formula; symmetry; method; remark; result; lab value
Ge2Te3I4; P-3m1, trigonal; r²SCAN+D4; -; mean atomic volume 36 Å3/atom; -
alpha-As2Te3; C2/m; r²SCAN with spin-orbit coupling; -; "r²SCAN spin-splitting energy ΔE at the VBM 0.000 meV; Rashba parameter at the VBM (r2SCAN) 0.00 eV Å; CBM spin splitting (r2SCAN) 0.000 meV; α_R (CBM, r2SCAN) 0.00 eV Å; valley splitting Δ_v of the valence band edge at the r²SCAN level 0.000 meV"; -
BaSe3; P-421m; r²SCAN+rVV10; without LO-TO splitting; highest Γ-point phonon frequency 253 cm^-1; -
Ba3GeSeS4; R3m, rhombohedral; HSE06; -; calculated energy band gap 3.2 eV; -
Ruddlesden-Popper Sr2TiO4; I4/mmm, tetragonal; HSE06; -; "calculated minimum vertical gap between the valence and conduction bands 3.76 eV; D_calc 5.05 g/cm^3; formation energy with respect to competing phases -11 meV/atom"; density 4.7 g/cm³
PbBrCl; P4/nmm, tetragonal; r²SCAN+rVV10; -; low-frequency dielectric constant 31; -
PbSiTeO6; P312; a calculation of effective masses (r²SCAN on HSE06's structure, without spin-orbit coupling); -; "⟨m_h*⟩ (r²SCAN) 0.70 m0; electron density-of-states effective mass 0.51 m0; minimum directional electron effective mass 0.45 m0; heaviest principal electron mass 0.73 m0; energy separation to the next conduction band at the CBM 2.46 eV; hole density-of-states effective mass 1.17 m0"; -
RbSb4F13; I-4, tetragonal; r2SCAN; -; mean atomic volume 17 Å3/atom; RbSb4F13 (I4/m): volume 16.92 Å³/atom (diffraction)
AgBi2S3Br; P21/m, monoclinic; r²SCAN+rVV10; -; "D_calc 6.58 g/cm^3; formation energy with respect to competing phases 36 meV/atom; cohesive energy 3.15 eV/atom"; -
KSbF6; P312; PBEsol; -; "calculated minimum vertical gap between the valence and conduction bands 5.43 eV; calculated SOC-corrected band gap 5.42 eV"; -
Mg6Pd; I4/mmm, tetragonal; r²SCAN, from the optical spectrum; -; conduction-electron plasma energy 6.91 eV; -
CsCd4As2I3; P42/mmc, tetragonal; r²SCAN+rVV10, averaged at 300 K; -; direction-averaged hole mass 0.65 m0; -